Calculated properties

BaGa2 in I41/amd, tetragonal by PBEsol (remark: without LO-TO splitting) → top zone-centre optical mode 176 cm-1
HfZrGeP in R3m, rhombohedral by PBEsol → lowest zone-centre optic mode frequency (negative when imaginary) 131.8 cm-1, ρ_ph(300 K) in the ab plane 67.89 μΩ-cm, c-axis resistivity due to electron-phonon scattering at 300 K 43.92 μΩ-cm, electron-phonon interaction constant lambda 0.723, conduction-electron mean free path at 300 K 2.343 nm
YTeF in P4/nmm, tetragonal by PBEsol → DOS within ~0.2 eV of E_F 0.184 states/eV per atom
Pd3In in Pm-3m by MACE-MPA-0 (machine-learned potential) → ΔH_f -0.44 eV atom⁻¹; vs experiment: Pd3In (I4/mmm): formation enthalpy -212.6 kJ/mol (powder, 320 K, liquid-tin solution calorimetry)
LT-TiPtGe, (001) biaxial strain, ε = +0.8% by mBEEF → V/N 17.3 Å³ per atom
ordered Cs0.5Rb0.5ZnAs in P-3m1, trigonal by PBEsol+D3(BJ) → V/N 27.4 Å³ per atom
ordered LaZnGe0.5Sn0.5 in P-6m2, hexagonal by LDA → computed energy band gap 0.00 eV
Lu4NO3 in Pm-3m, cubic, keeping the Sc4NO3 lattice by HSE06 → computed energy band gap 0.00 eV
CuBiHfS4 in Imma, orthorhombic by PBEsol → Hill shear modulus 32.18 GPa, Young's modulus (Voigt–Reuss–Hill average) 84.62 GPa, ν_H 0.315, longitudinal wave velocity of the polycrystalline aggregate 4.307 km s⁻¹, S-wave velocity of the polycrystalline material 2.240 km s⁻¹
YSbOS2 in P4/nmm, tetragonal by MACE-MPA-0+D3(BJ) (machine-learned potential) → Hill shear modulus 29.19 GPa, Young's modulus (Voigt–Reuss–Hill average) 75.91 GPa, elastic tensor component C11 141.7 GPa, elastic tensor component C12 69.44 GPa, elastic tensor component C13 26.22 GPa, elastic tensor component C33 81.91 GPa
Sc2Ru2Al in Immm, orthorhombic by PBEsol → bulk modulus B 134 GPa
Mn2PtGe in P4/mmm, -2.4% uniaxial strain along [100] by r²SCAN → V/N 14.8 Å³ per atom